Computed values

Pb(Hf) in cotunnite hafnia (Pnma) (1 out of 8) was studied in r2SCAN, where its computed widest gap near the Fermi level equals 1.988 eV and its computed gap between filled and empty levels equals 1.988 eV. Experimentally, undoped HfO2 (phase not stated) has a band gap of 5.68 eV. Ge(Ga) (site 3 of 4) in Ga7AsSb6 (Imm2) (1 out of 14) was studied in HSE06, where its computed widest gap near the Fermi level equals 0.314 eV and its computed gap between filled and empty levels equals 0.000 eV. Within HSE06, V(Pd)^{0} in PdFeCl4 (I-4) (24-atom supercell) (remark: doubtful: the result may owe much to the strain of another method's geometry) is found to have a computed widest gap near the Fermi level of 0.565 eV and a computed gap between filled and empty levels of 0.520 eV. LiH2SeI (Pmma) was studied in r²SCAN+D3(BJ), where its computed widest gap near the Fermi level equals 3.770 eV and its computed gap between filled and empty levels equals 3.770 eV. Hf(Cd) in cadmium selenide (Fm-3m) (12.5% Hf-doped) was studied in r2SCAN, where its computed widest gap near the Fermi level equals 0.254 eV and its computed gap between filled and empty levels equals 0.000 eV. Experimentally, undoped CdSe (hexagonal) has a band gap of 1.75 eV (direct, A valence band). S(i)^{0} in Cd6SSe2Te3 (Pmm2) (24-atom supercell) was studied in PBEsol, where its computed widest gap near the Fermi level equals 0.594 eV and its computed gap between filled and empty levels equals 0.594 eV. Ta substituting for Mo in MoOCl3 (P21/c) (1 in 8) was studied in PBEsol0, where its computed widest gap near the Fermi level equals 3.222 eV, its computed gap between filled and empty levels equals 3.222 eV, its net spin moment of the cell equals 7 μB and its largest spin moment on one atom equals 0.465 μB. Within N12-SX, LiHg2AlSe4 (I-4) is found to have a computed widest gap near the Fermi level of 1.937 eV and a computed gap between filled and empty levels of 1.937 eV. Rb2ScInCl6 (R-3) was studied in r2SCAN, where its computed widest gap near the Fermi level equals 2.966 eV and its computed gap between filled and empty levels equals 2.966 eV. Te(Se)^{0} (site 4 of 8) in a sheet of ordered MoSe1.6Te0.4 (30-atom supercell) was studied in HSE06@PBE, where its computed widest gap near the Fermi level equals 1.789 eV and its computed gap between filled and empty levels equals 1.789 eV. V(I)^{0} in LaF2I (R-3m) (32-atom supercell) was studied in PBE0-1/3, where its computed widest gap near the Fermi level equals 2.932 eV, its computed gap between filled and empty levels equals 2.510 eV, its net spin moment of the cell equals 1 μB and its largest spin moment on one atom equals 0.058 μB. Within HSE06, S(O) (site 1 of 2) in hexagonal BTO (P63/mmc) (1 out of 18) is found to have a computed widest gap near the Fermi level of 2.167 eV and a computed gap between filled and empty levels of 2.167 eV. When undoped BaTiO3 (P4mm) is measured, the band gap is 3.4 eV. Within HSE06, ε-indium monoselenide (P-6m2) is found to have a computed widest gap near the Fermi level of 1.159 eV and a computed gap between filled and empty levels of 1.159 eV. Measurements on it find a band gap of 1.31 eV (4 K, near-band-edge photoluminescence peak). Within HSE06, Au substituting for Be in BeO (P42/mnm) (1 in 32) is found to have a computed widest gap near the Fermi level of 3.819 eV, a computed gap between filled and empty levels of 1.917 eV, a net spin moment of the cell of 1 μB and a largest spin moment on one atom of 0.486 μB. In experiments on undoped BeO (P63mc), the band gap is 10.6 eV. Cu2HgGeS2Se2 (Fmm2) was studied in HSE06, where its computed widest gap near the Fermi level equals 0.899 eV and its computed gap between filled and empty levels equals 0.899 eV. In(Al) in CuAlI4 (I-4) (1 out of 5) was studied in PBEsol, where its computed widest gap near the Fermi level equals 1.798 eV and its computed gap between filled and empty levels equals 1.798 eV. Within r2SCAN, As(O) (next to 4 La) in pyrochlore-type lanthanum zirconate (1 out of 28) is found to have a computed widest gap near the Fermi level of 2.494 eV and a computed gap between filled and empty levels of 0.737 eV. Within HISS, AgNb3O8 (Cm) is found to have a computed widest gap near the Fermi level of 4.107 eV, a computed gap between filled and empty levels of 4.107 eV, a shear modulus (Hill average) of 44.27 GPa, a Young's modulus (Hill average) of 119.9 GPa and a Poisson's ratio (Hill average) of 0.354. Within LDA, Zr3S2Se4 (P3m1) is found to have a computed widest gap near the Fermi level of 0.240 eV and a computed gap between filled and empty levels of 0.240 eV. ordered Sn0.5Ge0.5Se0.25Te0.75 (Cm) was studied in r2SCAN, where its computed widest gap near the Fermi level equals 0.556 eV and its computed gap between filled and empty levels equals 0.556 eV. Within sX-LDA, V(Y)^{0} in K2YSbTe4 (P2/m) (32-atom supercell) is found to have a computed widest gap near the Fermi level of 1.236 eV, a computed gap between filled and empty levels of 0.000 eV and a largest spin moment on one atom of 0.297 μB. beta-bismuth niobate was studied in optPBE-vdW, where its computed widest gap near the Fermi level equals 2.738 eV and its computed gap between filled and empty levels equals 2.738 eV. As measured, it has a band gap of 3.36 eV (powder, diffuse reflectance). Sb substituting for Si (site 1 of 2) in LaYSiO5 (Pc) (1 in 4) was studied in MGGAC, where its computed widest gap near the Fermi level equals 2.042 eV and its computed gap between filled and empty levels equals 1.161 eV. Within optB88-vdW, Rb2PdCl3I (Amm2) is found to have a computed widest gap near the Fermi level of 1.716 eV and a computed gap between filled and empty levels of 0.998 eV. Cr(Co)^{0} in Mg2CrCo3S8 (R-3m) (28-atom supercell) was studied in Hartree-Fock (remark: not the ground state), where its computed widest gap near the Fermi level equals 9.033 eV and its computed gap between filled and empty levels equals 9.033 eV. Within HSE06, Li(Zn) (site 1 of 5) in ordered Mg0.375Zn0.625Se0.5Te0.5 (Pm) (1 out of 10) is found to have a computed widest gap near the Fermi level of 1.909 eV and a computed gap between filled and empty levels of 0.000 eV. Within HSE06, Li(i)^{0} in ordered InP0.125As0.75Sb0.125 (Fmm2) (32-atom supercell) is found to have a computed widest gap near the Fermi level of 0.334 eV and a computed gap between filled and empty levels of 0.000 eV. Within r²SCAN+D3(BJ), S substituting for O (site 2 of 2) in LiLa2AuO2Te2 (P-4m2) (1 in 8) is found to have a computed widest gap near the Fermi level of 1.634 eV and a computed gap between filled and empty levels of 1.634 eV. Within HSE06, In substituting for Mg in MgGa2Se2Te2 (C2) (1 in 5) is found to have a computed widest gap near the Fermi level of 1.645 eV and a computed gap between filled and empty levels of 0.000 eV. Within DD-RSH-CAM, Mo substituting for Ge in ZnGeO3 (Pnma) (1 in 8) is found to have a computed widest gap near the Fermi level of 3.578 eV, a computed gap between filled and empty levels of 3.578 eV, a net spin moment of the cell of 2 μB and a largest spin moment on one atom of 1.264 μB. Zr(Hf) in Ca2HfO4 (Pbam) (1 out of 4) was studied in rev-vdW-DF2, where its computed widest gap near the Fermi level equals 3.805 eV and its computed gap between filled and empty levels equals 3.805 eV. Mg2Cd4ZnSe7 (R3m) was studied in rev-vdW-DF2, where its computed widest gap near the Fermi level equals 0.791 eV and its computed gap between filled and empty levels equals 0.791 eV.